Calculated properties

Formula; Symmetry; System; Theory; Remark; Result; measured
SiO2; I-4m2; -; BKS (force field); -; atomic volume 22 Å³/atom; SiO2 (P3221): volume 12.56 Å³/atom (diffraction)
Pt2CuAl6; No. 164; pressurized to 6 GPa; MACE-MPA-0 (machine-learned potential); -; atomic volume 16 Å³/atom; -
MnTe (manganese monotelluride); No. 194; pressurized to 1 GPa; SCAN; -; net magnetization 0.0 μB/atom; -
Hg2ZnSe3; No. 5; -; PBE; -; "ρ 7.146 g/cm3; mean NN distance 2.512 Å; cell length a 6.830 Å; b-axis length 4.874 Å; unit-cell edge length c 9.868 Å; ∠(a, c) of the conventional cell 95.66 deg"; -
InAlSb2; P3m1; +3.6% shear strain between [11-20] and [0001]; r2SCAN+rVV10; -; calculated energy gap 0.9 eV; -
IrNiSi; No. 216; at the lattice parameters of CoNiSi; PBEsol; -; net magnetization 0.0 μB/atom; -
HfWO5; No. 31; -; r²SCAN; -; atomic volume 14 Å³/atom; -
BaPbO3; Imma; +1% uniaxial strain along [100]; GLLB-SC; doubtful; reciprocal of the direction-averaged inverse hole effective mass 0.715 mₑ; -
Au2BiAsO8; No. 5; uniaxial strain ε = +2% along [100]; HSE06@PBE; -; calculated Eg (direct) 2.518 eV; -
WIrO6; No. 123; -; PET-MAD-S 1.6 (machine-learned potential); -; "G_VRH 118.1 GPa; Hill-averaged Young's modulus 301.2 GPa; single-crystal elastic constant C11 376.8 GPa; single-crystal elastic constant C12 254.1 GPa; single-crystal elastic constant C13 45.48 GPa; single-crystal elastic constant C33 568.0 GPa"; -
Nb2Mo4IrPt; No. 6; uniaxial strain ε = +0.8% along [010]; PET-OMAD-S (machine-learned potential); -; atomic volume 16 Å³/atom; -
MoReS4; -; 2D form, isotropic in-plane strain of -1.5%; MACE-MPA-0 (machine-learned potential); -; "energy relative to the unstrained structure 8.774 meV per atom; mean normal membrane stress (tension positive) -3.175 N/m"; -
CsNiI3; No. 194; -; r2SCANh; -; net magnetization 0.0 μB/atom; -
Hf4ZrNbN6; No. 156; biaxially strained by +3% in the (0001) plane; PET-OMat-S (machine-learned potential); -; "energy relative to the unstrained structure 25.22 meV per atom; mean biaxial stress (tension positive) 11.50 GPa"; -
ZrSiC2; P63mc; -; PBEsol; -; reciprocal of the direction-averaged inverse hole effective mass 0.203 mₑ; -
CoNi4Si10; Immm; -; r2SCAN+rVV10; doubtful: it includes the strain energy of another functional's geometry; formation energy per atom -0.4 eV per atom; -